Simulation summary

1. SnPbSe2, sheet: SevenNet-l3i5 (machine-learned potential) formation energy -0.4 eV per atom
2. trigonal InGa4AlN6 (P3m1): PET-OMAD-S (machine-learned potential) formation energy -0.6 eV per atom
3. cubic ordered Hf0.75Zr0.25O2 (Pm-3m): MACE-MPA-0 (machine-learned potential) formation energy -3.6 eV per atom
4. 14H-SiC (P3m1): DFT (PBE) (remark: doubtful: it includes the strain energy of another functional's geometry) formation energy -0.2 eV per atom [experimental value: SiC (3C, F-43m): formation enthalpy = -62.7 kJ/mol (298 K)]
5. trigonal PbNbCSn (P3m1): rev-vdW-DF2 formation energy 0.3 eV per atom
6. trigonal Mg2ZnO3 (P-3m1): DFT (r2SCAN) formation energy -2.5 eV per atom
7. PtCu3 (Pmmm): DFT (PBE) formation energy -0.1 eV per atom [experimental value: PtCu3 (Pm-3m): formation enthalpy = -43.2 kJ/mol]
8. rutile chromium(IV) oxide (P42/mnm), initial structure: rutile: PW91 (remark: doubtful: it includes the strain energy of another functional's geometry) formation energy -2.0 eV per atom [experimental value: formation enthalpy = -143 kcal/mol, or -2.067 eV/atom]